Simulation summary

## orthorhombic Zr$_{2}$ScPt$_{3}$Pd$_{3}$In$_{3}$ (Imm2, orthorhombic)
MACE-MPA-0 (machine-learned potential) results
formation energy: -0.83 eV/atom

## orthorhombic AuCa (Cmcm, orthorhombic)
LDA results
density of states within about 0.2 eV of the Fermi level: 0.553 states/eV per atom

## trigonal TiPtS$_{2}$Te$_{2}$ (P3m1, trigonal), cell parameters taken from SnPtS$_{2}$Te$_{2}$
r²SCAN+rVV10 results
remark: doubtful: it relaxed to a cell whose proportions differ from the given one's by over 8%
calculated band gap: 0.00 eV

## tetragonal Sr$_{2}$ZnS$_{2}$F$_{2}$ (P$\bar{4}$m2, tetragonal)
HSE06 results
calculated band gap: 3.73 eV

## orthorhombic WZr$_{2}$TiN$_{2}$ (Amm2, orthorhombic)
r²SCAN results
formation energy: -1.10 eV/atom

## 3R-MoS$_{2}$ (R3m, rhombohedral), [11$\bar{2}$0] axis strained uniaxially by +1.5%
BEEF-vdW results
remark: without LO-TO splitting
highest zone-center phonon: 450 cm-1
measured: unstrained MoS2 (P63/mmc): highest zone-centre phonon = 470 cm⁻¹ (300 K, infrared reflectivity)

## tetragonal Cs$_{2}$TeCl$_{4}$Br$_{2}$ (I4/mmm, tetragonal)
r²SCAN results
lattice constant a: 7.660 Å
lattice constant c: 10.59 Å
density: 3.714 g/cm³
mean distance to the nearest neighbour: 2.869 Å

## AgAlGeSe4 (I-4)
PBEsol results
hole mass (harmonic mean over directions): 0.295 m_e
shear modulus (Hill average): 19.42 GPa
Young's modulus (Hill average): 49.47 GPa
elastic constant C11: 51.97 GPa
elastic constant C12: 23.81 GPa

## cubic MnCo$_{2}$Al (Fm$\bar{3}$m, cubic), (001)-plane biaxial strain: +1.6%
r²SCAN results
lowest optical phonon at the zone centre (negative if imaginary): 234.1 cm⁻¹

## orthorhombic CdPbGeO$_{4}$ (Pmc2$_{1}$, orthorhombic)
PBEsol results
remark: without LO-TO splitting
highest zone-center phonon: 500 cm-1

## orthorhombic CuBiZrS$_{4}$ (Imma, orthorhombic)
DSH results
calculated smallest direct gap: 1.157 eV

## MnPd5 (P-62m)
PBEsol results
remark: not the ground state
magnetic moment: 0.83 μB/atom

## tetragonal Ag$_{2}$Cu$_{5}$Al (I4/mmm, tetragonal)
r²SCAN results
volume: 13.3 Å³/atom

## tetragonal ZrGeO$_{4}$ (I4$_{1}$/amd, tetragonal)
HSE06 results
calculated smallest direct gap: 6.313 eV

## trigonal Ta$_{2}$TiCo$_{9}$ (P$\bar{3}$m1, trigonal)
MACE-MPA-0 (machine-learned potential) results
shear modulus (Hill average): 103.6 GPa
Young's modulus (Hill average): 269.0 GPa
highest zone-centre vibration of the computed cell: 279.9 cm⁻¹
energy of mixing from TiCo3 and TaCo3 in the Pm-3m structure: -2.925 meV/atom
Poisson's ratio (Hill average): 0.298
longitudinal speed of sound in a polycrystal: 5.773 km/s

## monoclinic Na$_{2}$AcScSe$_{4}$ (P2/m, monoclinic)
SevenNet-0 (machine-learned potential) results
shear modulus (Hill average): 18.80 GPa
Young's modulus (Hill average): 48.10 GPa
Poisson's ratio (Hill average): 0.279
longitudinal speed of sound in a polycrystal: 3.583 km/s
transverse speed of sound in a polycrystal: 1.983 km/s
elastic Debye temperature: 217.9 K

## monoclinic Ag$_{3}$PdNi (P2/m, monoclinic)
PBEsol+DMFT results
largest lasting moment of a d shell in the paramagnet: 0.527 μB
largest instantaneous moment of a d shell: 1.022 μB
mass enhancement of the quasiparticles: 2.581

## rhombohedral In$_{3}$Al$_{2}$AsSb$_{4}$ (R3m, rhombohedral)
HISS results
volume: 30.8 Å³/atom

## trigonal LuSnSbO$_{6}$ (P312, trigonal)
r²SCAN+D3(BJ) results
remark: doubtful
hole mass (harmonic mean over directions): 2.927 m_e

## BeZnCd2SeTe3 (Amm2)
r²SCAN results
density: 5.531 g/cm³
mean distance to the nearest neighbour: 2.527 Å
lattice constant a: 4.272 Å
lattice constant b: 8.594 Å
lattice constant c: 12.45 Å
mean distance from Zn to its 4 nearest neighbours: 2.588 Å

## monoclinic Na$_{2}$LaScSeS$_{3}$ (Pm, monoclinic), (010) biaxial strain, ε$_{∥}$ = +2%, ε$_{⊥}$ = 0
PBEsol results
lowest optical phonon at the zone centre (negative if imaginary): 58.36 cm⁻¹
mean electronic relative permittivity: 5.928
long-wavelength refractive index (mean over directions): 2.435

## tetragonal ZnAl$_{2}$SiP$_{4}$ (I$\bar{4}$2m, tetragonal), cell parameters taken from ZnGa$_{2}$SiP$_{4}$
HSE06 results
calculated smallest direct gap: 2.155 eV

## triclinic Li$_{2}$Ca$_{2}$BrCl$_{5}$ (P1, triclinic)
r²SCAN results
remark: doubtful
hole mass (harmonic mean over directions): 2.028 m_e

## rhombohedral LaAuPd$_{2}$ (R3m, rhombohedral)
PBEsol results
formation energy: -0.60 eV/atom